Calculated properties

According to r2SCAN+rVV10, Y2MgTe4 (P-1, No. 2) (nonmagnetic calculation) has a ΔHf of -1.46 eV atom⁻¹.
According to r2SCAN+rVV10, Cu2Fe2WS5 (Cmcm, No. 63) has a ΔHf of -0.36 eV atom⁻¹.
At the r2SCAN level, a (10-10)-oriented surface of Ti3Fe3GaSi2 (P-62m, No. 189) shows a surface formation energy of 2.33 J/m2.
According to r2SCAN+DMFT at 600 K, monoclinic V2O3 (double counting: following, kelvin: 600) has a smaller of the magnetic-ion shares of the valence and conduction band edge states in DMFT, taken as 0 when no gap exists or a wide band sets it of 0.00 %.
According to r2SCAN+U+rVV10, Fe2O2(OH)2·H2O (P2_1, No. 4) has a maximum on-site magnetic moment of 3.93 μB, a Js of 0.00 T and an E(lowest non-FM order) − E(FM) of -155 meV per magnetic atom.
According to r2SCAN, RhF2 (P2_1/c, No. 14) has an atomic volume of 13.1 Å3/atom.
According to r2SCAN, SrAu4S3 (P2/m, No. 10) has a net magnetization of 0.00 μ_B/atom.
According to r2SCAN, Ge3MoN3 (C2/c, No. 15) has an atomic volume of 13.5 Å3/atom.
At the r2SCANh level, FeMoO3 (C2/m, No. 12) shows a ΔHf of -1.81 eV atom⁻¹.
According to r2SCAN, NaMgScWO6 (R3, No. 146) has a ΔHf of -2.84 eV atom⁻¹.
At the r2SCAN level, BaSnSb2S6 (Cc, No. 9) shows a ρ of 3.85 g cm⁻³, an energy relative to competing phases of 147 meV per atom and an E_coh per atom of 3.51 eV atom⁻¹.
According to r2SCAN, a (12-32)-oriented surface of Fe8Al (R-3, No. 148) has a work function of 3.78 eV.
According to r2SCAN, hexagonal perovskite Ba5Ta4O15 has an atomic volume of 14.4 Å3/atom. In the lab, it shows a volume of 14.29 Å³/atom (298 K, diffraction).
According to PET-MAD, harmonic, on a structure that the potential relaxed and DFT didn't, ZrNbSi2 (P21/c) has a wavenumber of the lowest-lying q = 0 optical phonon computed with an ML potential (negative for an unstable mode) of 44 cm^-1, a ML-potential frequency of the top Gamma-point phonon excluding the LO shift of 426 cm^-1, a lowest cell-doubling zone-boundary phonon frequency (MLIP, imaginary modes shown as negative) of 22 cm^-1, a wavenumber of the largest imaginary mode from a machine-learned force field (written as negative, 0 if absent) of 0 cm^-1, a highest phonon wavenumber calculated with a machine-learning force field of 426 cm^-1 and a ⟨ωph⟩ (ML potential) of 239 cm^-1.
At the r2SCAN+U level, MgCrF5 (C2/c) shows a ρ of 3.41 g cm⁻³ and an energy relative to competing phases of 50 meV per atom.
At the r2SCAN level, Mn2TiSe4 (Cmmm) shows a maximum on-site magnetic moment of 4.33 μB, a Js of 0.00 T and an E(lowest non-FM order) − E(FM) of -41 meV per magnetic atom.